Computed values

Ga2 O4 Zn1 (Imma, orthorhombic) by DFT (PBEsol) → VRH shear modulus G 80.15 GPa, Young's modulus E in the Hill approximation 211.4 GPa, Poisson's ratio (Voigt–Reuss–Hill average) 0.319, aggregate compressional wave velocity VP 6.979 km s⁻¹, transverse elastic wave velocity in the polycrystal 3.598 km s⁻¹; vs experiment: Ga2 O4 Zn1 (Fd-3m): Young's modulus 227 GPa (polycrystal)
Ga2 N2 Nb1 Ti3 (P3m1, trigonal) by MACE-MPA-0 (machine-learned potential) → VRH shear modulus G 95.50 GPa, Young's modulus E in the Hill approximation 239.3 GPa, second-order elastic constant C11 275.5 GPa, second-order elastic constant C12 90.93 GPa, second-order elastic constant C13 107.6 GPa, second-order elastic constant C33 291.6 GPa
Nb1 Ti1 V4 (F-43m, cubic) by MACE-MPA-0 (machine-learned potential) → VRH shear modulus G 60.24 GPa, Young's modulus E in the Hill approximation 159.6 GPa, second-order elastic constant C11 227.4 GPa, second-order elastic constant C12 114.1 GPa, second-order elastic constant C44 62.74 GPa, Poisson's ratio (Voigt–Reuss–Hill average) 0.325
P4 Sc1 Y4 Zr3 (C2/m, monoclinic) by MACE-MPA-0 (machine-learned potential) → VRH shear modulus G 53.11 GPa, Young's modulus E in the Hill approximation 133.9 GPa, highest phonon frequency at q = 0 for the cell used in the calculation 246.8 cm-1, mixing energy relative to YScP and YZrP in the I4/mmm structure 6.197 meV atom⁻¹, Poisson's ratio (Voigt–Reuss–Hill average) 0.261, aggregate compressional wave velocity VP 5.536 km s⁻¹
As1 Hg1 I1 Sr1 (R-3m, rhombohedral) by rVV10 → VRH shear modulus G 10.62 GPa, Young's modulus E in the Hill approximation 28.06 GPa, second-order elastic constant C11 54.59 GPa, second-order elastic constant C12 22.33 GPa, second-order elastic constant C13 14.36 GPa, second-order elastic constant C33 33.15 GPa
Co2 Si1 Zn2 (P-3m1, trigonal) by MACE-MPA-0 (machine-learned potential) → VRH shear modulus G 60.39 GPa, Young's modulus E in the Hill approximation 158.8 GPa, second-order elastic constant C11 235.4 GPa, second-order elastic constant C12 137.5 GPa, second-order elastic constant C13 80.86 GPa, second-order elastic constant C33 226.3 GPa
Co1 Fe2 Hf3 Pt6 (C2/m, monoclinic) by MACE-MPA-0 (machine-learned potential) → VRH shear modulus G 110.6 GPa, Young's modulus E in the Hill approximation 287.0 GPa, highest phonon frequency at q = 0 for the cell used in the calculation 207.4 cm-1, mixing energy relative to HfCoPt2 and HfFePt2 in the P4/mmm structure 1.643 meV atom⁻¹, Poisson's ratio (Voigt–Reuss–Hill average) 0.297, aggregate compressional wave velocity VP 4.760 km s⁻¹
As1 Cs1 Ga1 H1 (P3m1, trigonal) by DFT (PBEsol) → VRH shear modulus G 21.45 GPa, Young's modulus E in the Hill approximation 53.17 GPa, second-order elastic constant C11 79.22 GPa, second-order elastic constant C12 21.75 GPa, second-order elastic constant C13 18.23 GPa
Cd2 Hg1 Se2 Te1 (P3m1, trigonal) by PET-MAD-S 1.6 (machine-learned potential) → VRH shear modulus G 14.30 GPa, Young's modulus E in the Hill approximation 38.66 GPa, second-order elastic constant C11 66.70 GPa, second-order elastic constant C12 33.72 GPa, second-order elastic constant C13 29.73 GPa, second-order elastic constant C33 71.95 GPa
Bi2Br4ICl (Cm) by DFT-LDA → VRH shear modulus G 6.08 GPa, Young's modulus E in the Hill approximation 15.87 GPa, Poisson's ratio (Voigt–Reuss–Hill average) 0.305
Ga4 Mn1 Re3 Si4 (I4mm, tetragonal) by PET-OMat-S (machine-learned potential) → VRH shear modulus G 127.8 GPa, Young's modulus E in the Hill approximation 309.7 GPa, highest phonon frequency at q = 0 for the cell used in the calculation 427.6 cm-1, mixing energy relative to ReGaSi and MnGaSi in the P4/nmm structure 16.02 meV atom⁻¹, Poisson's ratio (Voigt–Reuss–Hill average) 0.212, aggregate compressional wave velocity VP 5.859 km s⁻¹
Al2 Cu1 Ru1 (Fm-3m, cubic) by PET-OMat-S (machine-learned potential) → VRH shear modulus G 47.98 GPa, Young's modulus E in the Hill approximation 130.8 GPa, second-order elastic constant C11 177.8 GPa, second-order elastic constant C12 149.1 GPa, second-order elastic constant C44 101.0 GPa, Poisson's ratio (Voigt–Reuss–Hill average) 0.363
Al1 Pd2 Y1 (P4/mmm, tetragonal) by DFT (PBEsol) → VRH shear modulus G 39.84 GPa, Young's modulus E in the Hill approximation 107.7 GPa, second-order elastic constant C11 147.4 GPa, second-order elastic constant C12 85.42 GPa, second-order elastic constant C13 117.7 GPa, second-order elastic constant C33 191.4 GPa
Ca2 La4 Pd3 Pt3 (I4/mmm, tetragonal) by PET-OMat-S (machine-learned potential) → VRH shear modulus G 20.75 GPa, Young's modulus E in the Hill approximation 56.17 GPa, highest phonon frequency at q = 0 for the cell used in the calculation 187.2 cm-1, mixing energy relative to CaLa2Pd3 and CaLa2Pt3 in the P4/mmm structure -7.805 meV atom⁻¹, Poisson's ratio (Voigt–Reuss–Hill average) 0.353, aggregate compressional wave velocity VP 3.206 km s⁻¹
Sc6GaN7 (Immm) by DFT (PBEsol) → VRH shear modulus G 149.7 GPa, Young's modulus E in the Hill approximation 363.8 GPa, Poisson's ratio (Voigt–Reuss–Hill average) 0.215, aggregate compressional wave velocity VP 9.319 km s⁻¹, transverse elastic wave velocity in the polycrystal 5.614 km s⁻¹
La1 Pt1 Y1 Zn1 (Amm2, orthorhombic) by PET-MAD-S 1.6 (machine-learned potential) → VRH shear modulus G 21.31 GPa, Young's modulus E in the Hill approximation 57.61 GPa, Poisson's ratio (Voigt–Reuss–Hill average) 0.351, aggregate compressional wave velocity VP 3.348 km s⁻¹, transverse elastic wave velocity in the polycrystal 1.602 km s⁻¹, Debye temperature ΘD from the average sound velocity 184.9 K
Ge2 S2 Se1 Sn1 (P3m1, trigonal) by DFT (PBEsol) → VRH shear modulus G 31.06 GPa, Young's modulus E in the Hill approximation 76.97 GPa, second-order elastic constant C11 109.2 GPa, second-order elastic constant C12 25.09 GPa, second-order elastic constant C13 33.43 GPa, second-order elastic constant C33 57.02 GPa
SrNbSbO6 (P312) by PET-OMat-S+D3(BJ) (machine-learned potential) → VRH shear modulus G 40.51 GPa, Young's modulus E in the Hill approximation 106.0 GPa, highest phonon frequency at q = 0 for the cell used in the calculation 687.2 cm-1, Poisson's ratio (Voigt–Reuss–Hill average) 0.309, aggregate compressional wave velocity VP 5.417 km s⁻¹, transverse elastic wave velocity in the polycrystal 2.849 km s⁻¹
Au1 Ti1 Zn2 (Fm-3m, cubic) by MACE-MPA-0 (machine-learned potential) → VRH shear modulus G 59.14 GPa, Young's modulus E in the Hill approximation 152.1 GPa, second-order elastic constant C11 160.1 GPa, second-order elastic constant C12 97.63 GPa, second-order elastic constant C44 90.53 GPa, Poisson's ratio (Voigt–Reuss–Hill average) 0.286
H1 Mg1 Na2 Sb1 (P4/mmm, tetragonal) by PET-MAD-S 1.6 (machine-learned potential) → VRH shear modulus G 28.27 GPa, Young's modulus E in the Hill approximation 65.84 GPa, second-order elastic constant C11 91.75 GPa, second-order elastic constant C12 -6.61 GPa, second-order elastic constant C13 19.80 GPa, second-order elastic constant C33 47.86 GPa
Ca1 Ga2 Li2 Sc1 (P-3m1, trigonal) by MACE-MPA-0 (machine-learned potential) → VRH shear modulus G 21.32 GPa, Young's modulus E in the Hill approximation 53.36 GPa, second-order elastic constant C11 78.44 GPa, second-order elastic constant C12 25.53 GPa, second-order elastic constant C13 16.64 GPa, second-order elastic constant C33 54.49 GPa
SiGeSe4O12 (P-1) by DFT (PBEsol) → VRH shear modulus G 29.81 GPa, Young's modulus E in the Hill approximation 72.51 GPa, highest phonon frequency at q = 0 for the cell used in the calculation 833.3 cm-1, mixing energy relative to GeSe2O6 and SiSe2O6 in the P21/c structure 1.411 meV atom⁻¹, Poisson's ratio (Voigt–Reuss–Hill average) 0.216, aggregate compressional wave velocity VP 4.446 km s⁻¹
As1 H1 In1 Rb1 (P3m1, trigonal) by DFT (PBEsol) → VRH shear modulus G 17.54 GPa, Young's modulus E in the Hill approximation 43.50 GPa, second-order elastic constant C11 71.60 GPa, second-order elastic constant C12 22.37 GPa, second-order elastic constant C13 15.24 GPa
Ga3 Pd2 Sc3 Si1 (P-62m, hexagonal) by DFT (PBEsol) → VRH shear modulus G 56.03 GPa, Young's modulus E in the Hill approximation 144.1 GPa, second-order elastic constant C11 203.3 GPa, second-order elastic constant C12 74.52 GPa, second-order elastic constant C13 78.27 GPa, second-order elastic constant C33 149.4 GPa